Simulation summary

- ScNb$_3$O$_6$ [R32, #155]: HSE06 computed energy band gap 1.78 eV
- Na$_3$SnCl$_7$ [Cm, #8]: r2SCAN+rVV10 computed energy band gap 2.97 eV
- GeS$_2$ [P4$_2$/nmc, #137], start: r²SCAN: GW (G₀W₀@r2SCAN) computed energy band gap 2.74 eV [experiment: GeS2 (phase not stated): band gap = 3.4 eV]
- TiW3O8 [P63mc]: r2SCAN+U computed energy band gap 1.30 eV
- 3R-CuScO$_2$: r2SCANh computed energy band gap 3.28 eV [experiment: optical gap = 3.88 eV (3-layer polytype, powder, UV-vis absorption spectra)]
- TiSi$_2$C$_3$ [R3m, #160]: HSE06 computed energy band gap 2.12 eV
- LuB$_3$O$_6$ [Ibam, #72]: G0W0 with spin-orbit coupling computed energy band gap 7.98 eV
- ZnTiO$_3$ [Ima2, #46]: r²SCAN computed energy band gap 2.14 eV [experiment: ZnTiO3 (R-3): band gap = 3.1 eV]
- gamma′-Co$_4$N: r²SCAN computed energy band gap 0.00 eV
- Li$_2$BaW$_2$O$_8$ [P2$_1$/c, #14]: r²SCAN computed energy band gap 5.47 eV
- TbMgB$_5$O$_{10}$ [P2$_1$/c, #14]: HSE06 (remark: 4f levels left out) computed energy band gap 8.04 eV
- HgZnSi2As4 [I-42m]: HSE06 computed energy band gap 0.36 eV
- Sr$_2$BiI [Fd$\bar{3}$m, #227]: HSE06 computed energy band gap 1.48 eV
- delafossite AgScO$_2$: HSE06 computed energy band gap 3.51 eV [experiment: optical gap = 3.8 eV (powder, diffuse reflectance)]
- Ca$_3$ScGe$_4$ [Pmm2, #25]: r²SCAN computed energy band gap 0.00 eV
- InAl$_3$As$_4$ [I$\bar{4}$2m, #121]: HSE06 computed energy band gap 2.14 eV